formula & symmetry & system & functional & remark & result & measured \\
\hline
AgFe2SbTe4 & No. 39 & - & DFT (PBEsol) & not the ground state & magnetization M 0.7 μB/atom & - \\
Ba2LaSbO6 & No. 123 & at the lattice parameters of Ba2TlSbO6 & HSE12s & - & calculated band gap E_g 0.0 eV & - \\
GaAlAs2 & P3m1 & on the lattice of GaAlP2 & DFT (PBEsol) & doubtful & m_e* 0.27 m_e & - \\
Mn3Pd3Pt2Ni2 & No. 99 & - & PET-OMat-S (machine-learned potential) & - & ΔE_f -0.1 eV/atom & - \\
Hf5RhCo4 & No. 123 & - & DFT (r2SCAN) & - & calculated band gap E_g 0.0 eV & - \\
CI3F & No. 62 & - & mBEEF & - & calculated minimum direct energy gap 2.349 eV & - \\
Mn3Cu2Ag3 & No. 71 & at the lattice parameters of Mn3Cu2Zn3 & DFT (r2SCAN) & - & average nearest-neighbour interatomic distance 2.582 angstrom; avg. NN distance at the Ag site (12 neighbors) 2.703 angstrom & - \\
HfNiSi3 & No. 65 & - & DFT (PBEsol) & - & ΔE_f -0.6 eV/atom & - \\
zircon-type BiVO4 & - & - & DFT (PBEsol) & - & m_e* 1.23 m_e & - \\
LaAlSe2 & Cm & - & hybrid DFT (HSE06) & - & shortest bond length from Al to its first coordination sphere 2.431 angstrom; longest center-to-vertex distance in the Al coordination polyhedron 2.584 angstrom & - \\
MnCo2Cu4Pt & No. 42 & at the lattice parameters of MnCo2Ni4Pt & DFT (PBEsol) & - & DOS within ~0.2 eV of E_F 0.798 states/eV per atom; electron spin polarization in an energy window around E_F -55.35 %; largest local spin magnetic moment μ_spin 3.310 Bohr magnetons & - \\
Pd3In & No. 221 & +3.6% biaxial strain in (110), no Poisson relaxation & rSCAN & - & DOS within ~0.2 eV of E_F 0.792 states/eV per atom; mean Fermi velocity ⟨v_F⟩ 3.520 10⁵ m/s; energy relative to the unstrained structure 41.28 meV per atom; mean in-plane stress σ_∥ (positive = tensile) 10.40 GPa & - \\
CuCo4 & No. 87 & - & PET-OMat-S (machine-learned potential) & - & lowest zone-center optical phonon frequency (negative if imaginary) 179.7 1/cm & - \\
cubic perovskite CsCdCl3 & - & - & MACE-MPA-0 (machine-learned potential) & - & lowest zone-center optical phonon frequency (negative if imaginary) 46.17 1/cm & - \\
ScZr4Tl5 & No. 123 & - & DFT (PBEsol) & - & mass density 10.88 g/cm³; average nearest-neighbour interatomic distance 3.106 angstrom; unit cell dimension a 3.194 angstrom; unit cell dimension c 21.41 angstrom; avg. NN distance at the Zr site (12 neighbors) 3.142 angstrom & - \\
NaZrPO5 & C2/c & +3.6% biaxial strain in the (001) plane & DFT (PBEsol) & doubtful & optical extinction coefficient at a wavelength of 193 nm 0.663 & - \\
LaFeO3 & No. 167 & ↑↓↑↓ spin order & hybrid DFT (HSE06) & doubtful & largest local spin magnetic moment μ_spin 2.608 Bohr magnetons & LaFeO3 (Pnma): ordered moment = 3.77 μB (powder, for Fe, time-of-flight neutron diffraction) \\
Sc4RhCo2Zn & No. 166 & - & DFT (PBEsol) & - & DOS within ~0.2 eV of E_F 0.550 states/eV per atom & - \\
Ga2Al2BAs5 & No. 160 & uniaxially strained by -3.6% along [0001], zero transverse strain & DFT (r2SCAN) & - & energy relative to the unstrained structure 15.95 meV per atom; stress along the uniaxial loading direction (positive for tension) -6.891 GPa & - \\
RuSi & No. 194 & - & DFT (PBEsol) & - & DOS within ~0.2 eV of E_F 0.554 states/eV per atom; energy per atom referenced to the P4/nmm structure 93.36 meV per atom & - \\
Al5P4Sb & R3m & - & PET-OMat-S (machine-learned potential) & - & elastic stiffness c44 36.59 GPa; Poisson's ratio (Hill) 0.267; empirical Vickers hardness estimate 6.023 GPa; polycrystalline longitudinal elastic wave velocity v_l 6.672 km s⁻¹; S-wave velocity of the polycrystalline material 3.765 km s⁻¹; θ_D from elastic constants 441.9 K & - \\
HfTi3N2 & No. 99 & - & DFT (r2SCAN) & - & V/N 13 A^3/atom & - \\
Cs3Rb2AuSbAs & No. 160 & - & MS0 & - & reciprocal of the direction-averaged inverse hole effective mass 1.094 m_e & - \\
Sr2PtAl & No. 160 & - & MACE-MPA-0 (machine-learned potential) & - & arithmetic mean of the Voigt and Reuss shear moduli 9.26 GPa; Young's modulus E in the Hill approximation 24.57 GPa; elastic stiffness c11 46.79 GPa; elastic stiffness c12 27.24 GPa; elastic stiffness c13 11.92 GPa; elastic stiffness c33 29.49 GPa & - \\
CoAg & No. 166 & +0.8% biaxial strain parallel to (0001) & DFT (PBEsol) & - & out-of-plane strain normal to (0001) -0.601 % & - \\
NaAuS2 & No. 63 & - & PET-OMat-S (machine-learned potential) & - & ΔE_f -0.5 eV/atom & - \\
MoMnRuZn & F-43m & - & DFT (PBEsol) & - & ΔE_f 0.1 eV/atom & - \\
MgIr2CoC & P4/mmm & - & DFT-LDA & - & V/N 12 A^3/atom & - \\
MgBe3Se4 & No. 215 & +1.5% biaxial strain parallel to (001) & hybrid DFT (HSE06) & - & mass density 3.911 g/cm³; average nearest-neighbour interatomic distance 2.306 angstrom; shortest bond length from Be to its first coordination sphere 2.277 angstrom; longest center-to-vertex distance in the Be coordination polyhedron 2.286 angstrom; out-of-plane strain normal to (001) -1.478 % & - \\
NpTe & Fm-3m & - & DFT (PBEsol) & - & V/N 28 A^3/atom & - \\
C14H12N2S4 & No. 2 & external pressure of 2 GPa & DSH & - & calculated minimum direct energy gap 2.498 eV & - \\
MgCd3S2Se2 & R3m & - & PET-MAD-S 1.6 (machine-learned potential) & - & bulk elastic modulus 72 GPa & - \\